First-principles data

Ca2Rh3Cu (R-3m)
functional: r2SCAN meta-GGA
remark: without LO-TO splitting
ω_max(Γ): 256 cm^-1

ZrS3 (P21/m), -1% uniaxial strain along [100]
functional: GFN1-xTB (tight binding)
remark: doubtful: it relaxed to a cell whose proportions differ from the given one's by over 8%; without LO-TO splitting
ω_max(Γ): 468 cm^-1
experimental value: unstrained ZrS3 (P21/m): highest zone-centre phonon = 530 cm⁻¹ (Raman)

CsRbZnTe (F-43m)
functional: r2SCAN+D3(BJ)-ATM
remark: without LO-TO splitting
ω_max(Γ): 82 cm^-1

Lu2Pd2Ge (Immm)
functional: DFT (PBEsol)
remark: without LO-TO splitting
ω_max(Γ): 228 cm^-1

trigonal HfSeTe (P3m1, #156), under 3 GPa
functional: rVV10
remark: without LO-TO splitting
ω_max(Γ): 213 cm^-1

monoclinic AlScCs2Te4 (C2, #5)
functional: DFT (PBEsol)
remark: without LO-TO splitting
ω_max(Γ): 335 cm^-1

rhombohedral Sb3Se2 (R-3m, #166), lattice parameters set to Sb3Te2 values
functional: WC
remark: doubtful: it relaxed to a cell whose proportions differ from the given one's by over 8%; without LO-TO splitting
ω_max(Γ): 167 cm^-1

hexagonal Cu4PtBa (P-6m2, #187)
functional: HSE06 hybrid DFT
remark: without LO-TO splitting
ω_max(Γ): 207 cm^-1

wurtzite boron phosphide
functional: DFT (PBEsol)
remark: without LO-TO splitting
ω_max(Γ): 808 cm^-1
experimental value: BP (zinc blende, F-43m): highest zone-centre phonon = 794 cm⁻¹ (300 K, Raman scattering)

orthorhombic ordered Sc0.25Al0.75N (Amm2, #38), under 5 GPa
functional: r2SCAN meta-GGA
remark: without LO-TO splitting
ω_max(Γ): 762 cm^-1

SrZrPd2 (P4/mmm), -1% biaxial strain in the (001) plane
functional: HSE06 hybrid DFT
remark: without LO-TO splitting
ω_max(Γ): 177 cm^-1

MgCu4P2 (P42/mnm), -0.8% biaxial strain in the (001) plane
functional: SevenNet-0 (machine-learned potential)
remark: without LO-TO splitting
ω_max(Γ): 351 cm^-1

RbK2ReO4 (I-4), at 5 GPa
functional: DFT (PBEsol)
remark: without LO-TO splitting
ω_max(Γ): 876 cm^-1

hexagonal SnBaTeO6 (P-6c2, #188)
functional: r2SCAN+D3(BJ)-ATM
remark: without LO-TO splitting
ω_max(Γ): 695 cm^-1

orthorhombic Ga2AlNAs2 (Imm2, #44), uniaxial ε_[100] = +2.25%, ε⊥ = 0
functional: r2SCAN meta-GGA
remark: without LO-TO splitting
ω_max(Γ): 459 cm^-1

tetragonal Hg4ZnSe2Te3 (I-4m2, #119)
functional: MACE-MPA-0 (machine-learned potential)
remark: without LO-TO splitting
ω_max(Γ): 162 cm^-1

hexagonal indium sesquioxide (P63/mmc, #194), under 6 GPa
functional: r2SCAN meta-GGA
remark: without LO-TO splitting
ω_max(Γ): 646 cm^-1
experimental value: In2O3 (cubic bixbyite, Ia-3) at ambient pressure: highest zone-centre phonon = 628 cm⁻¹ (powder, 300 K, Raman scattering)

Lu2OSeF2 (R-3m), -2% biaxial strain in the (11-20) plane
functional: DFT (PBEsol)
remark: without LO-TO splitting
ω_max(Γ): 549 cm^-1

rhombohedral ordered PbS0.8Te0.2 (R-3m, #166)
functional: r2SCAN meta-GGA
remark: without LO-TO splitting
ω_max(Γ): 229 cm^-1

tetragonal PdV2 (P4/nmm, #129), under 2 GPa
functional: PET-OMat-S (machine-learned potential)
remark: without LO-TO splitting
ω_max(Γ): 312 cm^-1

monoclinic Ba5Te3SSe (Cm, #8)
functional: HSE06 hybrid DFT
remark: without LO-TO splitting
ω_max(Γ): 166 cm^-1

cubic SnNi3N (Pm-3m, #221), under biaxial strain of -1.5% in the (111) plane
functional: DFT (PBEsol)
remark: without LO-TO splitting
ω_max(Γ): 520 cm^-1

Pb5S2Se2Te (R3m), +2% uniaxial strain along [0001]
functional: HISS
remark: without LO-TO splitting
ω_max(Γ): 230 cm^-1

RuAu3 (Pm-3m)
functional: HISS+SOC
remark: without LO-TO splitting
ω_max(Γ): 170 cm^-1

rhombohedral AgLi4I5 (R3m, #160)
functional: PET-OMat-S (machine-learned potential)
remark: without LO-TO splitting
ω_max(Γ): 304 cm^-1

TaAu2 (I4/mmm)
functional: HSE06 hybrid DFT
remark: without LO-TO splitting
ω_max(Γ): 149 cm^-1

HfPd2Ni (I4/mmm)
functional: r2SCAN meta-GGA
remark: doubtful: differences from other cells or methods may come from unequal k-meshes, smearings or other settings; without LO-TO splitting
ω_max(Γ): 205 cm^-1

VTl2F4 (I4/mmm), +2.4% biaxial strain in the (001) plane, other dimensions held
functional: r2SCAN meta-GGA
remark: without LO-TO splitting
ω_max(Γ): 390 cm^-1

SrPbS2O8 (P-3m1)
functional: HSE06 hybrid DFT
remark: without LO-TO splitting
ω_max(Γ): 1223 cm^-1

orthorhombic Ir2CuCr3Zr6 (Cmmm, #65)
functional: SevenNet-0 (machine-learned potential)
remark: without LO-TO splitting
ω_max(Γ): 236 cm^-1

monoclinic Cu3Rh2IrMg6 (C2/m, #12), under 12 GPa
functional: DFT (PBEsol)
remark: without LO-TO splitting
ω_max(Γ): 391 cm^-1

trigonal AlIn3P2Sb2 (P3m1, #156), lattice parameters set to Ga3AlP2Sb2 values
functional: DFT (PBEsol)
remark: without LO-TO splitting
ω_max(Γ): 458 cm^-1